Within DFT-LDA, Sn₂AsI [R3̄m] is found to have a lattice constant a of 4.232 angstrom, a c-axis length of 22.19 angstrom, a calculated density of 6.357 g/cm^3, a mean NN distance of 2.967 angstrom, a minimum first-shell distance around Sn of 2.855 angstrom and a longest Sn–X distance (X = first-shell neighbor) of 2.855 angstrom.
Within HSE06@PBE, GeSi₂N₄ [Pm] ((001) in-plane biaxial strain of +3%) is found to have a calculated smallest direct gap of 4.677 eV.
A 2D slab of HfSiTe was studied in SevenNet-0 (machine-learned potential), where its lowest optical phonon frequency at Γ (imaginary shown as negative) equals 41.50 cm⁻¹.
HfSnO4 [P-3m1] (-2% biaxial strain in the (0001) plane) was studied in DFT-LDA, where its ΔE vs. the undeformed cell equals 14.59 meV atom⁻¹ and its avg. in-plane stress (+ = tension) equals -9.278 GPa.
HfN [P6̄m2] was studied in revPBE (remark: doubtful: it includes the strain energy of another functional's geometry), where its total energy with respect to the P63/mmc structure equals 356.8 meV atom⁻¹.
Be₄TeSe₇ [F4̄3m] was studied in r2SCAN meta-GGA (remark: doubtful), where its density of states within about 0.4 eV of the Fermi energy equals 0.553 states/eV per atom.
NbW₃Se₈ [Pmm2] was studied in r2SCAN+rVV10, where its volume equals 21.1 Å3/atom.
Mo₃Ir [Pmm2] was studied in DFT-LDA, where its density of states within about 0.2 eV of the Fermi energy equals 1.034 states/eV per atom and its average vF equals 3.661 10⁵ m/s.
Within PBE+D3(BJ), W₃MoS₄Se₄ [P3m1] ([11̄00] axis strained uniaxially by -2.4%) is found to have a calculated band gap Eg of 0.71 eV.
Within r2SCAN meta-GGA, L12 AgPt₃ [Pm3̄m] is found to have a volume of 15.7 Å3/atom. Experimentally, it has a volume of 14.83 Å³/atom (diffraction).
A 2D slab of SnPt₂Se₆ was studied in r2SCAN meta-GGA, where its mean NN distance equals 2.533 angstrom, its thickness between the outermost atoms equals 3.014 angstrom, its lattice constant a equals 3.751 angstrom, its cell length b equals 19.39 angstrom and its avg. NN distance at the Se site (3 neighbors) equals 2.578 angstrom.
Within PET-OMAD-S (machine-learned potential), Zn₃Ge₃P₄F₄ [Imm2] (at 1.5 GPa) is found to have a volume of 16.6 Å3/atom.
A 2D slab of TiSe₂ (in-plane strain: -2%, biaxial) was studied in DFT (PBE), where its work function φ equals 5.28 eV.
Within r2SCAN meta-GGA, Pt4GeSi3 [P21] is found to have a density of states within about 0.4 eV of the Fermi energy of 0.254 states/eV per atom.
Within GFN1-xTB (tight binding), TiMoSe₂S₂ [P6̄m2] (remark: doubtful: it relaxed to a cell whose proportions differ from the given one's by over 8%) is found to have a calculated band gap Eg of 0.16 eV.
TaSiC₂ [P6₃mc] ([11̄00] axis strained uniaxially by +3%) was studied in DFT (PBEsol), where its density of states within about 0.2 eV of the Fermi energy equals 0.358 states/eV per atom.
MgZnSc₄O₈ [F4̄3m] ([001] axis strained uniaxially by -2.4%) was studied in rev-vdW-DF2, where its average electron effective mass equals 0.57 m_0.
Within DFT (PBE), Nb₂VRe₃Ge₃ [Ima2] is found to have a heat of formation of -0.15 eV per atom.
YCu₄Al₈ [I4/mmm] ((100) in-plane biaxial strain of +1%) was studied in DFT (PBE), where its c-axis length equals 5.195 angstrom, its calculated density equals 4.590 g/cm^3, its mean NN distance equals 2.636 angstrom, its minimum first-shell distance around Y equals 3.041 angstrom and its longest Y–X distance (X = first-shell neighbor) equals 3.379 angstrom. In experiments on unstrained YCu4Al8 (CeMn4Al8 type, I4/mmm), a = 8.72, c = 5.16 Å.
Within PBE+D3(BJ), YVN2Br2 [R3m] (at 1 GPa) is found to have a lattice constant a of 3.605 angstrom, a c-axis length of 28.03 angstrom, a calculated density of 5.173 g/cm^3, a mean NN distance of 2.244 angstrom, a minimum first-shell distance around Y of 2.207 angstrom and a longest Y–X distance (X = first-shell neighbor) of 2.337 angstrom.
BaSnO₂ [P4mm] was studied in rev-vdW-DF2, where its c13 equals 49.18 GPa, its c33 equals 52.55 GPa, its c44 equals 36.31 GPa and its Poisson's ratio (Hill) equals 0.305.
Within DFT (PBE), B₂NP [R3m] is found to have a volume of 8.9 Å3/atom.
Within DFT (PBEsol), PbBi₂SnO₆ [P4/mmm] is found to have a density of states within about 0.2 eV of the Fermi energy of 0.167 states/eV per atom.
Within DFT (PBEsol), Ag9CuIn2Sn4 [Cm] is found to have a minimum first-shell distance around Cu of 2.781 angstrom.